Calculated properties

According to GGA-PBE, NiRuSi$_{4}$ in R$\bar{3}$m has a density of 5.265 g/cm³, a mean distance to the nearest neighbour of 2.375 Å, a lattice constant a of 3.902 Å, a lattice constant c of 19.52 Å and a mean distance from the Ni site to its 8 nearest neighbours of 2.378 Å.
In the lab, PbTe (Fm-3m) shows a density of 8.27 g/cm³ (halite type, X-ray density) and a = 6.46 Å (rocksalt, 300 K, powder X-ray diffraction). At the rev-vdW-DF2 level, rock-salt PbTe in Fm-3m shows a density of 8.036 g/cm³, a mean distance to the nearest neighbour of 3.258 Å, a lattice constant a of 6.516 Å and a mean distance from the Te site to its 6 nearest neighbours of 3.258 Å.
At the GGA-PBE level, FeAgGa2 in Amm2 shows a density of 8.124 g/cm³, a mean distance to the nearest neighbour of 2.618 Å, a lattice constant a of 4.307 Å, a lattice constant b of 2.765 Å, a lattice constant c of 10.41 Å and a mean distance from the Fe site to its 8 nearest neighbours of 2.711 Å.
At the GGA-PBE level, Co$_{3}$GeSi$_{2}$W$_{3}$ in P$\bar{6}$2m shows a density of 12.12 g/cm³, a mean distance to the nearest neighbour of 2.386 Å, a lattice constant a of 6.055 Å, a lattice constant c of 3.699 Å and a mean distance from the W site to its 7 nearest neighbours of 2.609 Å.